DFT results

| compound | space group | system | method | result | experiment |
|---|---|---|---|---|---|
| orthorhombic MgGeN2 | Pna21 | - | PBE0@PBE | calculated min. direct gap 4.768 eV | MgGeN2 (Pna21): band gap = 4.28 eV (film, optical transmittance) |
| InCuO | #67 | external pressure of 10 GPa | PW91 | calculated electronic band gap 0.00 eV | - |